Q: What does PET-OMat-S (machine-learned potential) give for PdIrAl4 (P4/mmm)?
A: The bulk modulus is 120 GPa.

Task: estimate the DFT-PBEsol result for Mg (Fm-3m).
Answer: bulk modulus 37 GPa
In the lab, Mg (P63/mmc) shows a bulk modulus of 34.6 GPa (single crystal, from single-crystal elastic constants).

Task: estimate the SevenNet-l3i5 (machine-learned potential) result for GaAlBaO3F2 (P-62c, #190).
Answer: bulk modulus 87 GPa

Task: estimate the PET-OMat-S (machine-learned potential) result for MnMgTe2 (P3m1, #156).
Answer: bulk modulus 36 GPa

Q: What does PET-MAD-S 1.6+D3(BJ) (machine-learned potential) give for ordered GaSb0.25As0.75 (P-43m, #215)?
A: The bulk modulus is 61 GPa.

Q: What does DFT-PBE give for scandium nitride (Fm-3m, #225) (on the lattice of InN)?
A: The bulk modulus is 115 GPa.
Experimentally, ScN (Fm-3m) has a bulk modulus of 221 GPa (powder, synchrotron XRD in a diamond anvil cell to 53.9 GPa).

Q: What does r²SCAN+rVV10 give for Pb3BPO3 (P63/mmc)?
A: The bulk modulus is 57 GPa.

Q: What does MACE-MPA-0 (machine-learned potential) give for Al2NP (P-4m2)?
A: The bulk modulus is 127 GPa.

Task: estimate the PET-MAD-S 1.6 (machine-learned potential) result for Ca2PbF6 (P-3m1, #164).
Answer: bulk modulus 79 GPa

Task: estimate the DFT (LDA) result for Sc2Ge2Se5 (P-3m1, #164).
Answer: bulk modulus 45 GPa

Task: estimate the PET-OMat-S (machine-learned potential) result for WVO5 (Pmm2, #25).
Answer: bulk modulus 157 GPa

Q: What does PET-OMat-S (machine-learned potential) give for Ta3Hf2C5 (R-3m, #166)?
A: The bulk modulus is 276 GPa.

Q: What does SevenNet-l3i5 (machine-learned potential) give for aluminum niobate (I-4m2, #119)?
A: The bulk modulus is 170 GPa.

Task: estimate the RPBE result for zinc-blende tin carbide.
Answer: bulk modulus 109 GPa

Q: What does MACE-MPA-0 (machine-learned potential) give for AlGaAg2O4 (P-3m1, #164)?
A: The bulk modulus is 148 GPa.

Q: What does DFT-PBE give for NaAs (P4/mmm, #123)?
A: The bulk modulus is 41 GPa.

Q: What does GFN1-xTB (tight binding) give for Ga3PAs2 (Imm2) (on the lattice of In3PAs2)?
A: The bulk modulus is 27 GPa.

Q: What does DFT-PBEsol give for ordered Si0.5Ge0.5 (Imm2, #44)?
A: The bulk modulus is 81 GPa.

Task: estimate the PBE+D3(BJ) result for ordered W0.5Mo0.5O2 (Cm, #8).
Answer: bulk modulus 106 GPa

Q: What does LAK give for lead metastannate (Pm-3m, #221) (on the lattice of BaSnO3)?
A: The bulk modulus is 133 GPa.

Q: What does SevenNet-0 (machine-learned potential) give for Nb2AgNaO6 (R3, #146)?
A: The bulk modulus is 107 GPa.

Q: What does DFT (LDA) give for Zr2CN (P4/mmm)?
A: The bulk modulus is 266 GPa.

Q: What does rigid-ion Morse (force field) give for ordered Sn0.4Si0.6O2 (C2, #5)?
A: The bulk modulus is 50 GPa.

Q: What does DFT (LDA) give for titanium aluminide (P4/mmm, #123) (on the lattice of MnAl)?
A: The bulk modulus is 265 GPa.
In experiments on unstrained TiAl (γ, P4/mmm), the bulk modulus is 111 GPa.

Task: estimate the MACE-MPA-0+D3(BJ) (machine-learned potential) result for rutile titanium dioxide (P42/mnm, #136).
Answer: bulk modulus 208 GPa
When it is measured, the bulk modulus is 215 GPa (rutile).

Task: estimate the MACE-MPA-0+D3(BJ) (machine-learned potential) result for GeZr3O8 (C222, #21).
Answer: bulk modulus 161 GPa

Q: What does DFT-r2SCAN give for fluorite-type nickel disilicide?
A: The bulk modulus is 163 GPa.

Task: estimate the DFT-PBE result for ordered In0.5Al0.5As (P3m1, #156).
Answer: bulk modulus 57 GPa

Q: What does PET-OMat-S (machine-learned potential) give for YAlN2 (P-3m1)?
A: The bulk modulus is 178 GPa.

Task: estimate the MACE-MPA-0 (machine-learned potential) result for Sr2Pb2As3Cl3 (Cm).
Answer: bulk modulus 23 GPa

Q: What does MACE-MPA-0 (machine-learned potential) give for ordered InP0.5Sb0.5 (P3m1, #156)?
A: The bulk modulus is 50 GPa.

Q: What does DFT-PBEsol give for Al2LuLaO6 (Fm-3m, #225)?
A: The bulk modulus is 214 GPa.